First-principles data

Q: What does DFT (PBEsol) give for AlBN2 [R3m] (+3% biaxial strain in the (0001) plane)?
A: The volume per atom is 9 A^3/atom.

Task: estimate the DFT (PBEsol) result for ScZrN [P-6m2] (-1.5% biaxial strain in the (11-20) plane).
Answer: volume per atom 15 A^3/atom

Q: What does DFT (r2SCAN) give for tetragonal Ag₂InGaTe₄ [I4̄, #82] (at 2 gigapascals)?
A: The volume per atom is 31 A^3/atom.

Q: What does DFT (r2SCAN) give for rhombohedral Hg₂Zn₃Se₅ [R3m, #160]?
A: The volume per atom is 25 A^3/atom.

Task: estimate the SevenNet-0 (machine-learned potential) result for Y2ZnGeO6 [R-3].
Answer: volume per atom 12 A^3/atom

Q: What does mBEEF give for tetragonal TiSiO₄ [I4̄, #82]?
A: The volume per atom is 20 A^3/atom.

Q: What does PET-MAD-S 1.6 (machine-learned potential) give for tetragonal CuAuGa₂S₄ [I4̄, #82]?
A: The volume per atom is 20 A^3/atom.

Q: What does B1WC give for tetragonal HgIn₂Se₄ [P4̄2m, #111]?
A: The volume per atom is 28 A^3/atom.
Measurements on HgIn2Se4 (I-4) find a volume of 28.00 Å³/atom (diffraction).

Q: What does HSE12s give for tetragonal RuPdSi [P4/nmm, #129] (remark: doubtful: it relaxed to a cell whose proportions differ from the given one's by over 8%)?
A: The volume per atom is 15 A^3/atom.

Q: What does LAK give for orthorhombic Si₄C₃Ge [Pmm2, #25] (at 12 gigapascals)?
A: The volume per atom is 12 A^3/atom.

Q: What does DFT (PBEsol) give for MgNiO2 [Pmmm]?
A: The volume per atom is 9 A^3/atom.

Q: What does SevenNet-l3i5 (machine-learned potential) give for rhombohedral Tl₂NbIO₆ [R3m, #160]?
A: The volume per atom is 17 A^3/atom.

Task: estimate the hybrid DFT (HSE06) result for trigonal Ta₂Nb₂CN [P3m1, #156].
Answer: volume per atom 14 A^3/atom

Task: estimate the HSE06+D3(BJ) result for ReWSe3Te [P3m1].
Answer: volume per atom 19 A^3/atom

Task: estimate the DFT (LDA) result for tetragonal NbPt₄ [I4/m, #87].
Answer: volume per atom 15 A^3/atom

Q: What does PET-OMat-S (machine-learned potential) give for CaMg2Sb2 [P-3m1] (+1.5% uniaxial strain along [11-20])?
A: The volume per atom is 29 A^3/atom.
As measured, unstrained CaMg2Sb2 (P-3m1) has a volume of 28.51 Å³/atom (diffraction).

Task: estimate the DFT (PBEsol) result for In3Ni2 [Immm].
Answer: volume per atom 18 A^3/atom
When In3Ni2 (P-3m1) is measured, the volume is 17.65 Å³/atom (diffraction).

Q: What does MS1 give for tetragonal CdZnS₂ [P4̄m2, #115] (-0.8% uniaxial strain parallel to [001])?
A: The volume per atom is 23 A^3/atom.

Task: estimate the hybrid DFT (HSE06) result for orthorhombic Ti₄PtAg [Cmmm, #65] (remark: doubtful: it relaxed to a cell whose proportions differ from the given one's by over 8%).
Answer: volume per atom 16 A^3/atom

Q: What does CHGNet 0.3.0 (machine-learned potential) give for cubic AuIn₂ [Fm3̄m, #225] (+0.75% uniaxial strain parallel to [110])?
A: The volume per atom is 25 A^3/atom.
In experiments on unstrained AuIn2 (Fm-3m), the volume is 22.91 Å³/atom (diffraction).

Q: What does DFT (PBEsol) give for tetragonal CdGeN₂ [I4̄2d, #122]?
A: The volume per atom is 13 A^3/atom.

Q: What does DFT (r2SCAN) give for triclinic Zn₂SnGePAs₃ [P1, #1]?
A: The volume per atom is 23 A^3/atom.

Q: What does DFT (PBEsol) give for tetragonal ZnGa₆SiN₈ [P4̄2m, #111]?
A: The volume per atom is 11 A^3/atom.

Q: What does PET-OMat-S (machine-learned potential) give for monoclinic AuAsTe₄ [C2/m, #12] (at 1.5 gigapascals)?
A: The volume per atom is 27 A^3/atom.